Computed values

According to optB86b-vdW, an ultrathin sheet of BiSbTe₃ (R3m, No. 160) (2L) (remark: doubtful) has an ionization potential of 4.99 eV.
At the DFT-PBE level, a chalcopyrite MgSnAs₂(110) slab (d_slab = 6.5 Å) shows an ionization potential of 5.09 eV.
At the RPBE level, a (001) film of TiO2 (about 9 Å thick, with S for the outermost O) shows an ionization potential of 7.05 eV.
According to r2SCAN+D3(BJ), an ultrathin sheet of ThTe₂I₂ (C2/m, No. 12) (1 layer thick) has an ionization potential of 5.73 eV.
At the DFT (LDA) level, a Ti₂N₂O(010) slab (Cmc2₁, No. 36) (d_slab = 12.0 Å) shows an ionization potential of 4.84 eV.
At the PW91 level, an In₂GaAlSb₄(010) slab (Cm, No. 8) (d_slab = 6.8 Å) shows an ionization potential of 4.61 eV.
At the DFT-PBE level, a slab cut parallel to the (001) plane of ScN (around 11 angstroms thick, outermost scandium swapped out for indium) shows an ionization potential of 3.96 eV.
At the DFT-PBE level, an ultrathin sheet of TiCrBr₆ shows an ionization potential of 4.96 eV.
At the HSE06@PBE level, a SiO₂(010) slab (Cc, No. 9) (d_slab = 4.4 Å) shows an ionization potential of 9.67 eV. When SiO2 (amorphous) is measured, the ionisation energy is 9.4 eV.
At the DFT (LDA) level, a Ta₂O₅(110) slab (Cmmm, No. 65) (d_slab = 3.7 Å) shows an ionization potential of 7.05 eV.
According to PBEsol+D3, the (10-10) surface of wurtzite AlP (P63mc) (10.0 Å film) has an ionization potential of 5.77 eV.
According to PBEsol+D3, an ultrathin sheet of BiSbSe₃ (R3m, No. 160) (1 layer thick) (remark: doubtful) has an ionization potential of 5.69 eV.
At the DFT (LDA) level, a sheet of rhombohedral Sb2Se3 (R-3m) (2 layers) shows an ionization potential of 5.30 eV. Experimentally, Sb2Se3 (orthorhombic, Pbnm setting, Pnma) has an ionisation energy of 5.13 eV ((100) face, XPS valence band edge and secondary electron cut-off).
At the optB88-vdW level, a Sn₂SSe(112̄0) slab (R3̄m, No. 166) (d_slab = 4.1 Å) shows an ionization potential of 4.91 eV.
According to DFT-PBE, a BaCuP(112̄0) slab (P6₃/mmc, No. 194) (d_slab = 8.2 Å) has an ionization potential of 2.44 eV.
According to DFT-PBEsol, a Cd₃HgTe₄(010) slab (Cm, No. 8) (d_slab = 6.9 Å) has an ionization potential of 5.38 eV.
At the SCAN level, a zinc-blende AlSb(110) slab (d_slab = 11.0 Å) shows an ionization potential of 5.05 eV. In experiments on it, the ionisation energy is 5.22 eV (single crystal, (110) face, 2e+17 carriers per cm³, 300 K, p-type, photoemission threshold).
At the DFT-PBE level, a ScIn₂AlN₄(010) slab (Cm, No. 8) (d_slab = 5.1 Å) shows an ionization potential of 4.80 eV.
At the PBE0@PBE level, an Al₂Si₂O₇(001) slab (C2/c, No. 15) (d_slab = 13.2 Å) shows an ionization potential of 8.32 eV.
At the DFT-r2SCAN level, a Br dopant on a Cl site in a sheet of ZrNCl (site fraction 1/8) shows an ionization potential of 6.68 eV.
At the HSE06@PBE level, a sheet of SnCdSSe (R3m) (3 layers) (remark: doubtful) shows an ionization potential of 5.58 eV.
At the DFT-PBE level, a HfGeO₄(001) slab (P2/c, No. 13) (d_slab = 9.9 Å) shows an ionization potential of 5.70 eV.
At the DFT-r2SCAN level, the (100) surface of NaAlGe (P4/nmm) (8.4 Å film) shows an ionization potential of 3.26 eV.
At the DFT-PBE level, a Cd₂Zn₃S₄Se(112̄0) slab (R3m, No. 160) (d_slab = 4.0 Å) shows an ionization potential of 6.05 eV.